Calculated properties

With r²SCAN+U, we obtain for CuCrO4 (Cmcm) a cell volume per atom of 12 A^3/atom.
Measurements on AuCd (Pmma) find a volume of 18.27 Å³/atom (diffraction). With DFT (r2SCAN), we obtain for B19 AuCd a cell volume per atom of 19 A^3/atom.
As measured, NiAs2 (Pa-3) has a volume of 16.01 Å³/atom (diffraction). With DFT (r2SCAN), we obtain for pyrite-type NiAs2 (Pa-3) a cell volume per atom of 16 A^3/atom.
With DFT (r2SCAN), we obtain for CaMnFeGe2 (P4/nmm) a cell volume per atom of 18 A^3/atom.
Calculations on ordered Hg0.25Cd0.75Te (P-43m) with r²SCAN+rVV10 yield a cell volume per atom of 35 A^3/atom.
Calculations on ordered Mg0.75Zn0.25 (P6_3/mmc) with DFT (r2SCAN) yield a cell volume per atom of 20 A^3/atom.
Calculations on NaCa7 (Fm-3m) with DFT (r2SCAN) yield a cell volume per atom of 43 A^3/atom.
Calculations on Ti2Mn3Si (P63/mmc) with DFT (r2SCAN) yield a cell volume per atom of 14 A^3/atom.
With DFT (r2SCAN), we obtain for Mn3GeN (I4/mcm) a cell volume per atom of 13 A^3/atom.
Calculations on Ti5Nb2O14 (Cmm2) with r²SCAN+U yield a cell volume per atom of 11 A^3/atom.
With DFT (r2SCAN), we obtain for ZrTa3N6 (P21/m) a cell volume per atom of 10 A^3/atom.
Measurements on SiSe2 (Ibam) find a volume of 28.28 Å³/atom (diffraction). With r²SCAN+rVV10, we obtain for SiSe2 (P21/c) a cell volume per atom of 27 A^3/atom.
With DFT (r2SCAN), we obtain for ZnMn3O7 (R-3) a cell volume per atom of 11 A^3/atom.
In experiments on TaPt3 (Pmmn), the volume is 15.39 Å³/atom (diffraction). With DFT (r2SCAN), we obtain for TaPt3 (P4/mmm) (no spin) a cell volume per atom of 16 A^3/atom.
Calculations on BiAs (R3m) with r²SCAN+rVV10 yield a cell volume per atom of 28 A^3/atom.
With DFT (r2SCAN), we obtain for V3Cr2B6 (Cmmm) a cell volume per atom of 8 A^3/atom.